CdZnHg₂Te₄ (P4̄2m) by DFT-PBEsol -> lowest ω_opt(Γ) (< 0 if imaginary) 18.53 cm⁻¹
NiPt (Imm2) by DFT-PBEsol -> net magnetic moment μ 0.47 μB/atom; vs expt.: NiPt (disordered, Fm-3m): saturation moment per atom = 0.25 μB (disordered, vibrating sample magnetometer)
CaGaN (P4/nmm), +1.6% biaxial strain in the (001) plane, other dimensions held by DFT (LDA) -> average DOS within approximately ±0.2 eV of the Fermi level 0.142 states/eV per atom, strain-induced change in total energy 4.709 meV atom⁻¹, average in-plane normal stress (+ tensile, − compressive) 3.005 GPa
Ga4PAs2Sb (I-42m) by DFT-HSE06 -> theoretical smallest direct gap 1.357 eV
Zr3NiSi4 (Pm) by DFT-PBEsol -> average Zr-site bond length (first coordination sphere) 2.839 Å
B20 RuGe by WC (remark: doubtful: the gap is so narrow that the bands may be crossed or inverted) -> theoretical energy gap 0.13 eV; vs expt.: band gap = 0.15 eV (B20 cubic, ceramic, electrical resistivity)
Hf₃ZrO₈ (P1) by MACE-MPA-0 (machine-learned potential) -> atomic volume 11.4 Å³/atom
Sc2RuBiO6 (R3), -1.5% biaxial strain in the (0001) plane by MACE-MPA-0 (machine-learned potential) -> strain-induced change in total energy 3.379 meV atom⁻¹, average in-plane normal stress (+ tensile, − compressive) -2.829 GPa
HgMgSe₂ (P3m1) by PBE0 -> theoretical smallest direct gap 1.218 eV
SiZrCN (P4/mmm) by DFT-r2SCAN -> average DOS within approximately ±0.2 eV of the Fermi level 0.158 states/eV per atom, Fermi velocity averaged over the Fermi surface 11.13 10⁵ m/s, Voigt–Reuss–Hill shear modulus 155.2 GPa, aggregate Young's modulus Y (VRH) 374.1 GPa, c11 595.4 GPa, c12 60.75 GPa
In₂NAs (R3m), +3% biaxial strain in the (11-20) plane by optB88-vdW (remark: doubtful) -> Fermi velocity averaged over the Fermi surface 3.627 10⁵ m/s
KLaZr₂O₆ (P4/mmm) by AM05 -> theoretical smallest direct gap 3.211 eV
Mg3Cu5O8 (Pm) by DFT-PBE -> volumetric mass density 4.528 g/cm^3, mean NN distance 1.955 Å, cell parameter a 7.554 Å, b 3.276 Å, unit-cell parameter c 7.693 Å, lattice parameter β (conventional cell) 92.59 °
GeBiSbSe₄ (R3m), +0.75% biaxial strain in the (0001) plane by PET-OMat-S (machine-learned potential) (remark: doubtful: it relaxed to a cell whose proportions differ from the given one's by over 8%) -> strain-induced change in total energy 0.371 meV atom⁻¹, average in-plane normal stress (+ tensile, − compressive) 0.330 GPa
ScInN₂ (R3̄m), +0.75% biaxial strain in the (0001) plane by DFT-PBEsol -> lowest ω_opt(Γ) (< 0 if imaginary) 130.6 cm⁻¹
Al₃As₂Sb (P3m1) by DFT-PBEsol (remark: doubtful) -> electron effective mass 0.10 m₀